Crystal; Space group; Functional; Volume [Å³ per atom]; measured
LiHg3; P63/mmc; DFT (r2SCAN); 21.6; -
Ga2Al3PAs4; I-4m2; DFT (PBEsol); 22.3; -
diamond cubic silicon; -; MEAM (force field); 20.0; volume 20.02 Å³/atom (300 K, diffraction)
alpha-gallium nitride; -; Stillinger-Weber (force field); 11.5; volume 11.52 Å³/atom (diffraction)